{"formula": "Na2TeO3", "sg": "P-3", "xc": "DFT-PBEsol", "static k value": 9}
{"formula": "RhCoAl2", "sg": "P4/mmm, #123", "xc": "DFT-PBE", "remark": "without LO-TO splitting", "highest-frequency Γ mode without LO–TO splitting [1/cm]": 410}
{"formula": "Mo3ReS8", "sg": "Pmm2, #25", "case": "substitutional chlorine impurity at the sulfur site (Cl_S) (site 4 of 4), on 1 of 16 sublattice sites", "xc": "MACE-MPA-0 (machine-learned potential)", "remark": "doubtful: it includes the strain energy of another functional's geometry", "substitution energy E_sub [eV]": 0.7}
{"formula": "L12 Ni3Pt", "sg": "Pm-3m, #221", "case": "(111) facet, 8.4 Å thick film", "xc": "DFT-PBE", "⟨d_NN⟩ [Å]": 2.543, "vertical distance between the film's topmost and bottommost nuclei [Å]": 6.344, "shortest interatomic contact [Å]": 2.526}
{"formula": "SiC", "sg": "Pmma", "xc": "MACE-MPA-0 (machine-learned potential)", "average volume per atom [Å^3/atom]": 11, "measured": "SiC (24-layer polytype, R3m): volume 10.37 Å³/atom (diffraction)"}
{"formula": "HfTiN2", "sg": "P-3m1, #164", "xc": "DFT (r2SCAN)", "a [Å]": 3.080, "c-axis length [Å]": 5.349}
{"formula": "RuRhAl2", "sg": "P4/mmm, #123", "case": "(110) facet, 8.4 Å thick film", "xc": "DFT (r2SCAN)", "E_vac − E_F [eV]": 4.7}
{"formula": "TaWN2", "sg": "Pmc21, #26", "case": "(010) facet, 17.5 Å thick film", "xc": "PW91", "remark": "doubtful: it includes the strain energy of another functional's geometry", "specific surface energy [J/m^2]": 2.4}
{"formula": "Ru2Al3", "sg": "I4/mmm, #139", "case": "(001) facet, 14.3 Å thick film", "xc": "optB86b-vdW", "remark": "doubtful", "density of states within about 0.2 eV of the Fermi energy [states/eV per atom]": 0.203}
{"formula": "HfSSe", "sg": "C2/m, #12", "case": "nanosheet, thickness of 5 layers", "xc": "HSE06@PBE", "VBM depth below vacuum [eV]": 6.2}
{"formula": "PbGeSe2", "sg": "P21/m, #11", "xc": "r²SCAN+rVV10", "ω_max(Γ) of the simulation cell [1/cm]": 172.8}
{"formula": "Al6As5P", "sg": "P31m", "xc": "PET-MAD-S 1.6 (machine-learned potential)", "formation enthalpy [eV atom⁻¹]": -0.6}